Computed values

Crystal & Symmetry & System & Theory & Result & measured \\
\hline
Cu2Si & I4/mmm, #139 & - & r2SCAN & enthalpy of formation 0.1 eV/atom & - \\
CsAlTe2 & I4/mcm, #140 & - & HSE06+D3 & enthalpy of formation -0.9 eV/atom & - \\
Mg2CdTe3(010) surface & Cmc21, #36 & - & r2SCAN+rVV10 & specific surface energy 0.4 J/m^2 & - \\
MgFeAl2Cr2O8 & Imm2 & - & r2SCAN & bulk modulus 197 GPa & - \\
Y3SiN4F & I4/mcm, #140 & - & r2SCAN & bulk modulus 178 GPa & - \\
CsCl-type MgTl & - & - & r2SCAN & modulus of elasticity in shear 5 GPa; Young's modulus 15 GPa & - \\
D023 MnPd3 & I4/mmm & (112) surface & r2SCAN & vacuum work function 4.6 eV & - \\
La2Sn2O7 pyrochlore(110) surface & - & - & r2SCAN & specific surface energy 1.9 J/m^2 & - \\
ZrTi2C3 & P-3m1, #164 & - & r2SCAN & magnetization M 0.0 μB per atom & - \\
ThTiO4 & I41/a, #88 & - & r2SCAN & theoretical min. direct gap 4.28 eV & - \\
Ca2Y2HfSi3O13 & P-1, #2 & - & r2SCAN+rVV10 & volume 12 Å³/atom & - \\
tetragonal FeCr2O4 & - & - & r2SCAN+U & oxygen evolution overpotential η 0.71 V; Gibbs free energy change for converting adsorbed OH to adsorbed O 1.44 eV; OH adsorption free energy -0.01 eV; absolute deviation of the OH* → O* reaction free energy from 1.6 eV 0.16 eV & - \\
RbSiF5(01-11) surface & P-3m1, #164 & - & r2SCAN+rVV10 & specific surface energy 0.2 J/m^2 & - \\
MnFe3Ge4 & R3, #146 & - & r2SCAN & enthalpy of formation 0.1 eV/atom & - \\
L12 LiAl3(111) surface & - & - & r2SCAN & specific surface energy 0.8 J/m^2 & - \\
TiPd4Zn3(12-2) surface & P21, #4 & - & r2SCAN & specific surface energy 1.4 J/m^2 & - \\
ordered Mg0.75Zn0.25Te & P-43m, #215 & - & r2SCAN+rVV10 & D_calc 4.20 g/cc; formation energy ΔE_cp relative to the most competing phases 15 meV per atom; energy of cohesion 3.02 eV/atom & - \\
Zn3TeO4F4 & P2/m, #10 & - & r2SCAN+rVV10 & D_calc 5.70 g/cc; formation energy ΔE_cp relative to the most competing phases 15 meV per atom; energy of cohesion 3.83 eV/atom & - \\
Sc2InO & Cmcm & - & r2SCAN & volume 17 Å³/atom & - \\
SnV16S24 & P-1, #2 & - & PBEsol & largest local moment 1.25 Bohr magnetons; volume magnetization μ_0M 0.00 T; absolute value of the spin polarization at E_F 1 %; energy gain of the FM state over the most stable alternative spin configuration -39 meV per magnetic atom & - \\
Ag2HgSnS4(230) surface & Pmn21, #31 & - & r2SCAN+rVV10 & specific surface energy 0.4 J/m^2 & - \\
CoNiSi2 & P21, #4 & isolated As impurity & r2SCAN & dilute heat of solution of As 1.45 eV; enthalpy of dissolution per As atom at saturation 1.61 eV; As impurity relaxation volume Ω_rel 4.1 Å^3; heat of solution at saturation minus that from the element 0.17 eV & - \\
GeSe2 & Fd-3m, #227 & - & r2SCAN+rVV10 & D_calc 5.65 g/cc; formation energy ΔE_cp relative to the most competing phases 145 meV per atom; energy of cohesion 3.31 eV/atom; density of states at the Fermi energy 0.30 per eV per atom & GeSe2 (amorphous): density 4.22 g/cm³; GeSe2 (phase not stated): cohesive energy 3.14 eV per atom (heats of formation) \\
BaBr2F8 & I-4 & - & DD-r2SCANH with spin-orbit coupling & theoretical band gap 7.7 eV & - \\
SnS & I-4, #82 & - & r2SCAN+rVV10 & D_calc 4.48 g/cc; formation energy ΔE_cp relative to the most competing phases 133 meV per atom; energy of cohesion 3.66 eV/atom & SnS (Pnma): cohesive energy 682 kJ/mol (heats of formation); SnS (herzenbergite, Pnma): density 5.22 g/cm³ \\
Th2InTe & Cmcm, #63 & - & r2SCAN+rVV10 & D_calc 9.59 g/cc; energy of cohesion 5.26 eV/atom; density of states at the Fermi energy 0.647 per eV per atom & - \\
Y2V2O7 & Fd-3m & - & r2SCAN & volume 11 Å³/atom & - \\
Ba6Hf4Nb4O19 & I4/mmm, #139 & - & r2SCAN & γ (most stable face and termination) 0.57 J/m^2; work function Φ for the most stable facet and termination 1.31 eV & - \\
LaY2IrN & Cmcm, #63 & - & r2SCAN & enthalpy of formation -1.0 eV/atom & - \\
SrSi2 & P6/mmm, #191 & - & r2SCAN & volume 23 Å³/atom & SrSi2 (P4332): volume 23.04 Å³/atom (diffraction) \\
ordered Mg0.5Cd0.5InI3(101) surface & P21/m, #11 & - & r2SCAN+rVV10 & specific surface energy 0.2 J/m^2 & - \\
Nb10ZnAl4(201) surface & P42/mnm, #136 & - & r2SCAN & specific surface energy 2.5 J/m^2 & - \\